Within DFT-r2SCAN, zincblende BeO (absolute temperature 300 K) is found to have a cubic forces at classical thermal displacements percent of harmonic of 12, a four phonon percent of heat carrying phonons scattering of 5 and a tunnelling percent of conductivity of 0.00. Within HSE06 + SOC, holes in Ca5Al6O14 (Cmc21) (remark: The holes are so heavy that they may hop rather than move in bands, which the calculation assumes) is found to have a highest power factor over relaxation time (300 K) of 4.2 ×10¹⁰ W/(m K² s), a highest power factor over relaxation time (600 K) of 4.9 ×10¹⁰ W/(m K² s) and a highest power factor over relaxation time (900 K) of 5.0 ×10¹⁰ W/(m K² s). Within r2SCAN and r2SCAN+rVV10, α-GeS is found to have a static permittivity of 18.0. In the lab, GeS (Pnma) shows a static permittivity of 25.1 (along c). RbTiBr3 (P-1, No. 2) was studied in r2SCAN+U+rVV10, where its nearest neighbours (Ti–Br) equals 2.68 Å and its nearest neighbours (Rb–Br) equals 3.50 Å. Holes in C14H16N2O8Zn (P-1) was studied in r2SCAN + SOC, where its Seebeck coefficient at 600 K (doping 1e+18 per cm³) equals 720 μV/K, its Seebeck coefficient at 600 K (doping 1e+19 per cm³) equals 521 μV/K, its Seebeck coefficient at 600 K (doping 1e+20 per cm³) equals 323 μV/K and its Seebeck coefficient at 600 K (doping 1e+21 per cm³) equals 125 μV/K. Within DFT-r2SCAN, MgBeSi2As4 (I-4) is found to have a rms displacement along one axis at 298 K (Mg) of 0.103 Å, a rms displacement along one axis at 298 K (Be) of 0.102 Å, a rms displacement along one axis at 298 K (Si) of 0.084 Å and a rms displacement along one axis at 298 K (As) of 0.085 Å. N-type carriers in CaSeO4·2H2O (C2/c, No. 15) was studied in r2SCAN + SOC, where its Seebeck coefficient at 900 K (doping 1e+18 per cm³) equals -581 μV/K, its Seebeck coefficient at 900 K (doping 1e+19 per cm³) equals -384 μV/K, its Seebeck coefficient at 900 K (doping 1e+20 per cm³) equals -195 μV/K and its Seebeck coefficient at 900 K (doping 1e+21 per cm³) equals -55 μV/K. Ruddlesden-Popper Sr2TiO4 (I4/mmm) was studied in DFT-r2SCAN, where its band edge's slope at 300 K (conduction edge at a fixed lattice) equals 0.05 meV/K, its band edge's zero point shift (conduction edge at a fixed lattice) equals -159 meV and its band edge's shift at 300 K (conduction edge at a fixed lattice) equals -144 meV. zinc-blende InAs (F-43m) was studied in r2SCAN+rVV10, where its vibrational free energy (50 K) equals 26 meV/atom, its vibrational free energy (100 K) equals 21 meV/atom, its vibrational free energy (200 K) equals -3 meV/atom, its vibrational free energy (298 K) equals -38 meV/atom, its vibrational free energy (600 K) equals -187 meV/atom and its vibrational free energy (1000 K) equals -445 meV/atom. Within r2SCAN and r2SCAN+rVV10, CuZn2AlTe4 (I-42m) is found to have a refractive indices for light polarised (across c) of 2.870 and a refractive indices for light polarised (along c) of 2.864. BiMg2MnO6 (R3) was studied in r2SCAN+U, where its rms displacement at 298 K (O, c) equals 0.078 Å and its rms displacement at 298 K (O, perpendicular to c) equals 0.072 Å. Hole carriers in Ag6TaVS8 (P-4m2, No. 115) was studied in HSE06 + SOC, where its Seebeck coefficient at 600 K (doping 1e+18 per cm³) equals 682 μV/K, its Seebeck coefficient at 600 K (doping 1e+19 per cm³) equals 484 μV/K, its Seebeck coefficient at 600 K (doping 1e+20 per cm³) equals 292 μV/K and its Seebeck coefficient at 600 K (doping 1e+21 per cm³) equals 118 μV/K. Zn2ZrF8 (C2/m) was studied in DFT-r2SCAN, where its isochoric specific heat at 298 K equals 0.627 J/(g K). Within DFT-r2SCAN, TbBi2O4Cl (P4/mmm, No. 123) (absolute temperature 300 K) is found to have a frequency below which heat is carried in 100 nm grains (50%) of 72 cm-1 and a frequency below which heat is carried in 100 nm grains (90%) of 326 cm-1. V5Si3 (I4/mcm) was studied in DFT-r2SCAN, where its rms displacement along one axis at 298 K (V) equals 0.060 Å and its rms displacement along one axis at 298 K (Si) equals 0.064 Å. Gd4GeO8 (Pnma, No. 62) (absolute temperature 600 K) was studied in DFT-r2SCAN, where its median free path (heat carriers) equals 6.5 nm, its median speed (heat carriers) equals 2.1 km/s and its median lifetime (heat carriers) equals 3.0 ps. Within r2SCAN+rVV10, NaCl-type PuBi is found to have a net moment of 0.00 μB per atom. GeAsTe3 (P-31m, No. 162) was studied in r2SCAN+rVV10 and r2SCAN, where its mean longitudinal polar phonon equals 15 meV. N-type carriers in AlSiSe3 (P-31m, No. 162) was studied in r2SCAN + SOC, where its Seebeck coefficient at 900 K (doping 1e+18 per cm³) equals -518 μV/K, its Seebeck coefficient at 900 K (doping 1e+19 per cm³) equals -333 μV/K, its Seebeck coefficient at 900 K (doping 1e+20 per cm³) equals -213 μV/K and its Seebeck coefficient at 900 K (doping 1e+21 per cm³) equals -134 μV/K. Within DFT-r2SCAN, PrPS4 (I4_1/acd, No. 142) (absolute temperature 600 K) is found to have a frequency below which heat is carried in 100 nm grains (50%) of 35 cm-1 and a frequency below which heat is carried in 100 nm grains (90%) of 72 cm-1. Within DFT-r2SCAN, MgP4O11 (P21/c) is found to have an electronic permittivity of 2.35, an ionic permittivity of 2.40, a refractive index of 1.53, a birefringence of 0.034, a reflectance below the gap of 0.044 and an electronic polarisability of 15.4 Å³ per formula unit. Within r2SCAN+rVV10, BiMo2O7(O3) (P2_1/m, No. 11) is found to have a nearest neighbours (O–O) of 1.34 Å, a nearest neighbours (Mo–O) of 1.71 Å and a nearest neighbours (Bi–O) of 2.33 Å. Hole carriers in Na2S2O8 (P-1, No. 2) was studied in r2SCAN + SOC (remark: The holes are so heavy that they may hop rather than move in bands, which the calculation assumes), where its highest power factor over relaxation time (300 K) equals 7.8 ×10¹⁰ W/(m K² s), its highest power factor over relaxation time (600 K) equals 8.1 ×10¹⁰ W/(m K² s) and its highest power factor over relaxation time (900 K) equals 8.0 ×10¹⁰ W/(m K² s). rock-salt ScN (Fm-3m) was studied in DFT-r2SCAN, where its rms displacement along one axis at 0 K (Sc) equals 0.038 Å and its rms displacement along one axis at 0 K (N) equals 0.052 Å.